layered LCO, (10-10)-plane biaxial strain: -3%, cell clamped out of plane by WC -> electron effective mass 1.51 electron masses
TiVGe<sub>2</sub> (space group P4/mmm) by DFT-PBEsol (remark: without LO-TO splitting) -> highest zone-center phonon 328 cm⁻¹
hexagonal close-packed magnesium, (0001)-plane biaxial strain: +3%, cell clamped out of plane by DFT-r2SCAN -> density of states within about 0.2 eV of the Fermi level 0.404 states/eV per atom, mean Fermi velocity 9.384 10⁵ m/s, Drude plasma energy (mean over directions) 7.434 eV, Drude plasma energy (in the basal plane) 7.403 eV, Drude plasma energy (along c) 7.495 eV, resistivity times mean free path, ρλ (mean over directions) 10.34 10⁻¹⁶ Ω m²
willemite-II silicon nitride (space group I-43d) by PET-OMat-S (machine-learned potential) -> mean lattice thermal conductivity at 300 K 176.3 W/(m K), mean lattice thermal conductivity at 300 K with a single isotope of each element 183.7 W/(m K); vs measured: Si3N4 (P63/m): thermal conductivity 20 W/(m K) (ceramic, 298 K, hot-pressed 1900 °C, 4 wt% Y2O3 additive)
WC-type molybdenum phosphide by DFT-PBEsol -> density of states within about 0.2 eV of the Fermi level 0.384 states/eV per atom, mean Fermi velocity 6.292 10⁵ m/s, Drude plasma energy (mean over directions) 5.578 eV, Drude plasma energy (in the basal plane) 5.282 eV, Drude plasma energy (along c) 6.129 eV, resistivity times mean free path, ρλ (mean over directions) 10.90 10⁻¹⁶ Ω m²
HfIr3 (space group Pm-3m) by PET-OMAD-S (machine-learned potential) -> volume 15.1 Å³ per atom; vs measured: volume 15.23 Å³/atom (diffraction)
NiB (nickel monoboride) (space group Cmcm), -0.8% biaxial strain parallel to (100) by DFT-r2SCAN -> density of states within about 0.2 eV of the Fermi level 0.269 states/eV per atom, mean Fermi velocity 4.759 10⁵ m/s, Drude plasma energy (mean over directions) 4.982 eV, resistivity times mean free path, ρλ (mean over directions) 11.21 10⁻¹⁶ Ω m², energy relative to the unstrained cell 1.335 meV/atom, mean in-plane stress, positive in tension -3.535 GPa
ZrPtGe (space group F-43m), under an applied pressure of 12 GPa by PET-OMAD-S (machine-learned potential) -> volume 18.0 Å³ per atom; vs measured: ZrPtGe (Pnma) at ambient pressure: volume 16.91 Å³/atom (295 K, diffraction)
rock-salt KCl (space group Fm-3m) by DFT-HSE06 -> theoretical band gap 6.50 eV; vs measured: band gap 8.5 eV (rock-salt, approximate)
AgPt (space group P-3m1), constrained to the AgAl lattice by DFT-PBE (remark: doubtful) -> mean Fermi velocity 3.831 10⁵ m/s
BeTe (space group F-43m) by DFT-PBE -> hole mass (harmonic mean over directions) 0.283 m_e
cubic cadmium telluride, -2% biaxial strain parallel to (001) by PET-MAD-S 1.6 (machine-learned potential) -> energy relative to the unstrained cell 2.800 meV/atom, mean in-plane stress, positive in tension -0.701 GPa
TiAgIn<sub>2</sub> (space group P3m1) by MACE-MPA-0 (machine-learned potential) (remark: without LO-TO splitting) -> highest zone-center phonon 195 cm⁻¹
AuPd<sub>2</sub>In (space group P-3m1), constrained to the AuAg<sub>2</sub>In lattice by DFT-PBEsol -> density of states within about 0.2 eV of the Fermi level 0.525 states/eV per atom
ordered Mg<sub>0.5</sub>Zn<sub>0.5</sub>O (space group P-4m2), (100)-plane biaxial strain: +1.6%, cell clamped out of plane by PW91 -> theoretical smallest direct gap 1.840 eV; vs measured: Mg0.5Zn0.5O (alloy, P63mc): band gap 4.5 eV (film)
CaSn<sub>2</sub>Ge<sub>2</sub> (space group P-3m1) by DFT-PBEsol -> density of states within about 0.2 eV of the Fermi level 0.278 states/eV per atom, Drude plasma energy (mean over directions) 4.248 eV, Drude plasma energy (in the basal plane) 4.753 eV, Drude plasma energy (along c) 2.992 eV, resistivity times mean free path, ρλ (mean over directions) 22.59 10⁻¹⁶ Ω m², resistivity times mean free path, ρλ (in the basal plane) 19.11 10⁻¹⁶ Ω m²